DFT (r2SCAN) run on Mn3As2 (space group P-3m1) finished: largest atomic moment = 4.30 μB, magnetisation = 0.00 T, size of the spin polarisation at Fermi level = 0.0 %, lead of parallel spins over the best other order = -333.9 meV per magnetic atom; vs experiment: Mn3As2 (C2/m): ordered moment = 4.48 μB (for Mn, give or take 0.13, the largest of four Mn sites, at 3 K, by neutron diffraction, on a powder), saturation moment per atom = 0.1938 μB (magnetometry)
DFT (r2SCAN) run on CoU (space group Pmma) finished: largest atomic moment = 1.12 μB, magnetisation = 0.00 T, size of the spin polarisation at Fermi level = 0.0 %, lead of parallel spins over the best other order = -4.4 meV per magnetic atom
r2SCAN+rVV10 run on CeAcF6 (space group P21/m) (remark: the magnetic order is undecided) finished: largest atomic moment = 0.95 μB, magnetisation = 0.10 T, lead of parallel spins over the best other order = 0.0 meV per magnetic atom
DFT (r2SCAN) run on Ni3FeZr2 (space group R-3m) finished: largest atomic moment = 2.76 μB, magnetisation = 0.35 T, size of the spin polarisation at Fermi level = 10 %, lead of parallel spins over the best other order = 9 meV per magnetic atom
DFT (r2SCAN) run on Np2Cs2O7 (space group I4/mmm) finished: largest atomic moment = 1.00 μB, magnetisation = 0.00 T, lead of parallel spins over the best other order = -25.1 meV per magnetic atom
DFT (r2SCAN) run on InFeCdS4 (space group P3m1) finished: largest atomic moment = 3.43 μB, magnetisation = 0.00 T, lead of parallel spins over the best other order = -346 meV per magnetic atom
r2SCAN+U run on Rb2VCl6 (space group I4/mmm) (remark: the magnetic order is undecided) finished: largest atomic moment = 0.97 μB, magnetisation = 0.05 T, lead of parallel spins over the best other order = 0.0 meV per magnetic atom
DFT (r2SCAN) run on CdAuPd6 (space group P-6m2) finished: largest atomic moment = 0.18 μB, magnetisation = 0.09 T, size of the spin polarisation at Fermi level = 36 %, lead of parallel spins over the best other order = 2 meV per magnetic atom